Calculated properties

Compound  Space group  System  Method  Remark  Result  experimental value
I-42m Ag2BaGeS4(110) on R-3m Ge4As2Te7(0001)  -  -  r2SCAN+rVV10 with HSE06 band edges  this method missed its lab check  valence-band offset (Ag2BaGeS4 minus Ge4As2Te7) -0.08 eV; conduction-band offset (Ag2BaGeS4 minus Ge4As2Te7) 1.43 eV  -
monoclinic Te2O5(001) deposited on InSe(0001) [P-6m2]  -  -  r2SCAN+rVV10 with HSE06 band edges  -  valence-band offset (Te2O5 minus InSe) -2.36 eV; conduction-band offset (Te2O5 minus InSe) -0.14 eV  -
AlxGa1−xN (x = 0.125)/In0.3125Al0.5625Ga0.125N heterojunction on a (0001) ZnO substrate  -  -  HSE06+SOC  this method failed a lab check: barrier for holes  valence-band offset (Al0.125Ga0.875N minus In0.3125Al0.5625Ga0.125N) 0.081 eV  -
V3Co on amorphous SiO2  -  -  r2SCAN  a learned potential made the glass; the effective work function missed its lab check  unrelaxed Wad 2.121 J/m^2  -
NiMgF6  R-3  holes  HSE06+SOC  The holes are so heavy that they may hop rather than move in bands, which the calculation assumes  Seebeck coefficient α for a doping density of 1e+18/cm³ at 600 K 912 uV/K; Seebeck coefficient α for a doping density of 1e+19/cm³ at 600 K 713 uV/K; Seebeck coefficient α for a doping density of 1e+20/cm³ at 600 K 515 uV/K; Seebeck coefficient α for a doping density of 1e+21/cm³ at 600 K 316 uV/K  -
melilite-type Be2Ho2SiO7  -  -  r2SCAN  signs depend on the cell's orientation  r41 Pockels coefficient -0.20 pm/V; r63 Pockels coefficient -0.09 pm/V  -
GaZn2AgSe4  I-42m  point defect Mn(Zn), optimal growth conditions for forming the defect  r2SCAN with HSE06 band edges  further charges may be stable  defect formation energy ΔHD,q (q = +2, EF = EV) 0.65 eV; defect formation energy ΔHD,q (q = +1, EF = EV) 0.16 eV; defect formation energy ΔHD,q (q = 0, EF = EV) -0.01 eV  -
Ga6Sr5O14  P2_1/c  point defect Ga(Sr), Wyckoff 4e, fractional coordinates (0.16, 0.09, 0.47), defect formation energy minimized over allowed chemical potentials  r2SCAN with HSE06 band edges  -  ΔHf (EF = E_VBM + Eg/2) 1.03 eV  -
WNi2Rh3  Cmmm  -  r2SCAN+SOC  -  mL(W) with spins along the c direction 0.012 Bohr magnetons; W orbital magnetic moment (spin quantization axis along a) 0.005 Bohr magnetons  -
mercury(II) orthoborate  R-3c  -  r2SCAN+rVV10  -  Vzz(Hg) -58.1 ×10²¹ V/m²; (Vxx − Vyy)/Vzz at the Hg site 0.02; size of the Hg NMR quadrupolar coupling CQ 544 MHz; max. NQR freq. (Hg) 272 MHz; Vzz(B) 2.56 ×10²¹ V/m²  -
Hf2NbAu  P4/mmm  -  r2SCAN  -  Vzz(Au) -28.9 ×10²¹ V/m²; (Vxx − Vyy)/Vzz at the Au site 0.00; size of the Au NMR quadrupolar coupling CQ 382 MHz; max. NQR freq. (Au) 191 MHz  -
AuLaSb2  P4/nmm  -  LDA  -  second-order elastic constant C11 130 GPa; second-order elastic constant C12 55.6 GPa; second-order elastic constant C13 63.6 GPa; second-order elastic constant C33 96.2 GPa; second-order elastic constant C66 48.1 GPa  -
strontium tungsten oxide  P4/nbm  point defect Nb(W), optimal growth conditions for forming the defect  r2SCAN with HSE06 band edges  -  ΔHf (EF = E_VBM + Eg/2) 0.71 eV  -
cubic InAs(100) deposited on chalcopyrite MgGeAs2(001)  -  -  HSE06  not checked against measurements  valence-band offset (InAs minus MgGeAs2) 0.20 eV  -
C15 HfV2  Fd-3m  -  revPBE  -  second-order elastic constant C33 138 GPa; second-order elastic constant C44 7.7 GPa; second-order elastic constant C66 7.7 GPa  C44 = 17 GPa (200 K, sound velocity)
Ga3CuIr  C2/m  -  r2SCAN  -  Vzz(Ir) 6.05 ×10²¹ V/m²; (Vxx − Vyy)/Vzz at the Ir site 0.04; size of the Ir NMR quadrupolar coupling CQ 119 MHz; max. NQR freq. (Ir) 59.7 MHz  -
CuLaSi  P6_3/mmc  holes  r2SCAN+SOC  The undoped crystal's own electrons and holes change the coefficient by 10 μV/K or more up to 10²¹ per cm³ at 300 K, up to 10²¹ at 600 K and up to 10²¹ at 900 K, and the second set's often at heavier doping and lower temperature too. Those values, of which some even have their sign reversed, hang on the overlap, and on giving electrons and holes the same relaxation time. r2SCAN can close a real gap. HSE06 gives these bands no gap  Seebeck coefficient α for a doping density of 1e+18/cm³ at 300 K -9 uV/K; Seebeck coefficient α for a doping density of 1e+19/cm³ at 300 K -9 uV/K; Seebeck coefficient α for a doping density of 1e+20/cm³ at 300 K -9 uV/K; Seebeck coefficient α for a doping density of 1e+21/cm³ at 300 K -2 uV/K  -
PaSr4N4  C2/m  -  r2SCAN+rVV10  -  spacing between the uppermost valence band and the next one of like spin 0.38 eV  -
monoclinic zirconium(IV) oxide  -  point defect Pt(Zr), optimal growth conditions for forming the defect  r2SCAN with HSE06 band edges  -  defect formation energy ΔHD,q (q = +2, EF = EV) -0.01 eV; defect formation energy ΔHD,q (q = +1, EF = EV) 0.40 eV  -
BiRhIrO6  P42nm  -  r2SCAN  -  Vzz(Ir) -14.7 ×10²¹ V/m²; (Vxx − Vyy)/Vzz at the Ir site 0.70; size of the Ir NMR quadrupolar coupling CQ 290 MHz; max. NQR freq. (Ir) 156 MHz  -
IGZO  R3m  point defect Cr(Zn), optimal growth conditions for forming the defect  r2SCAN with HSE06 band edges  -  defect formation energy ΔHD,q (q = +3, EF = EV) -4.79 eV; defect formation energy ΔHD,q (q = +2, EF = EV) -4.07 eV; defect formation energy ΔHD,q (q = +1, EF = EV) -1.76 eV  -
Ir3CoFe2  Cmmm  -  r2SCAN  -  average partial charge on iron by Bader partitioning 0.85 e; average partial charge on cobalt by Bader partitioning 0.58 e; average partial charge on iridium by Bader partitioning -0.76 e  -
Ir12FeMn3  P4/mmm  -  r2SCAN+SOC  -  magnetocrystalline anisotropy energy per unit volume -4.43 MJ/m³; MAE -1.5 meV per magnetic atom  -
VNi4Pt  P21/m  -  r2SCAN+SOC  -  orbital magnetic moment of vanadium with spins along [1 0 0.54] -0.001 Bohr magnetons; orbital magnetic moment of platinum with spins along [1 0 0.54] 0.036 Bohr magnetons; Pt orbital moment for magnetization along the b axis 0.039 Bohr magnetons  -